First-principles data

As measured, unstrained CdO3Sn (Pnma) has an optical gap of 3.0 eV (at an unstated temperature). CdO3Sn in #155 (-1.5% biaxial strain parallel to (11-20)) was studied in PBE0@PBE, where its calculated band gap equals 2.7 eV.

Within PBE, O8Si2SnTi in #65 is found to have a volume of 10 Å³/atom.